| compound | symmetry | system | experiment | functional | remark | top optical phonon [cm-1] |
|---|---|---|---|---|---|---|
| MgCd4S5 | R3m | -3.6% biaxial strain parallel to (11-20), zero out-of-plane strain | - | hybrid DFT (HSE06) | without LO-TO splitting | 405 |
| HfS3 | P21/m | +3.6% shear strain between [100] and [010] | unstrained HfS3 (monoclinic P2_1/m, P21/m): highest zone-centre phonon 524 cm⁻¹ (single crystal, 300 K, Raman) | rVV10 | without LO-TO splitting | 491 |
| In4NAs2Sb | R3m | - | - | PET-OMAD-S (machine-learned potential) | without LO-TO splitting | 495 |
| Ta4Cr | R-3m | - | - | DFT (r2SCAN) | without LO-TO splitting | 227 |
| BaSrS2O8 | R-3 | - | - | r²SCAN+D3(BJ) | without LO-TO splitting | 1171 |
| Ru2TaNbN4 | P3m1 | - | - | SevenNet-l3i5 (machine-learned potential) | doubtful: it relaxed to a cell whose proportions differ from the given one's by over 8%; without LO-TO splitting | 698 |
| TaRhNiMn | I-4m2 | - | - | DFT (r2SCAN) | not the ground state; without LO-TO splitting | 240 |
| La2NiP2 | I4/mmm | - | - | hybrid DFT (HSE06) | without LO-TO splitting | 394 |
| SnGe12Si3 | P3m1 | - | - | DFT (r2SCAN) | without LO-TO splitting | 397 |
| YCd2SbO6 | R3 | - | - | hybrid DFT (HSE06) | without LO-TO splitting | 722 |
| Mo2RuNi | P4/mmm | - | - | PET-OMat-S (machine-learned potential) | without LO-TO splitting | 221 |
| B8 aluminum arsenide | - | - | AlAs (zinc blende, F-43m): highest zone-centre phonon 363 cm⁻¹ (Raman) | DFT (PBEsol) | without LO-TO splitting | 389 |